DFT results

tetragonal ordered CuGa0.5Al0.5Te2 in I-4 | DD-RSH-CAM+SOC | calculated bandgap 1.5 eV [experimental value: CuGa0.5Al0.5Te2 (alloy, I-42d): band gap 1.65 eV (film, optical absorption)]